Simulation summary

K4I3Cl (Pm-3m) was studied in DFT (PBEsol), where its V/N equals 40.6 Å3/atom.

Within PET-OMAD-S (machine-learned potential), Ni3CoSi8 (#221) is found to have a V/N of 12.8 Å3/atom.

In the lab, IrLu (Pm-3m) shows a volume of 18.46 Å³/atom (diffraction). Within DFT (LDA), CsCl-type IrLu is found to have a V/N of 17.7 Å3/atom.

In the lab, unstrained YS (Fm-3m) shows a volume of 20.65 Å³/atom (diffraction). Within PET-OMAD-S (machine-learned potential), NaCl-type yttrium monosulfide ((001) plane strained biaxially by -1.6%) is found to have a V/N of 19.7 Å3/atom.

SnHfO4 (#109) was studied in DFT (PBE), where its V/N equals 12.7 Å3/atom.

Experimentally, unstrained SrC2 (I4/mmm) has a volume of 19.09 Å³/atom (diffraction). Within DFT (PBE), tetragonal SrC2 (I4/mmm) (+1% uniaxial strain along [110]) is found to have a V/N of 19.5 Å3/atom.

lithium borocarbide (LiBC) (#194) was studied in DFT (PBE), where its V/N equals 7.7 Å3/atom.

Within DFT (r2SCAN), WTiC (#156) is found to have a V/N of 12.5 Å3/atom.

Within DFT (PBEsol), SnInAu2 (#187) is found to have a V/N of 22.1 Å3/atom.

ordered PbSe0.25S0.75 (#221) was studied in DFT (LDA), where its V/N equals 25.6 Å3/atom.

Experimentally, Hf (P63/mmc) at ambient pressure has a volume of 22.38 Å³/atom (diffraction). hcp hafnium (at a pressure of 6 GPa) was studied in MS2, where its V/N equals 20.7 Å3/atom.

In the lab, RuAl (Pm-3m) at ambient pressure shows a volume of 13.39 Å³/atom (diffraction). Within DFT (PBEsol), CsCl-type ruthenium aluminide (at a pressure of 10 GPa) is found to have a V/N of 12.6 Å3/atom.

In experiments on BeCl2 (Ibam), the volume is 22.58 Å³/atom (diffraction). Within DFT (PBE), beryllium chloride (BeCl2) (#152) is found to have a V/N of 21.9 Å3/atom.

Within PET-OMat-S (machine-learned potential), AlGaBAs3 (#156) ((11-20) plane strained biaxially by +3%) is found to have a V/N of 21.3 Å3/atom.

Within PBEsol+D3(BJ), AlBPSb (#156) (at a pressure of 6 GPa) is found to have a V/N of 18.0 Å3/atom.

TiZrHfN3 (#107) was studied in PET-OMAD-S (machine-learned potential), where its V/N equals 10.9 Å3/atom.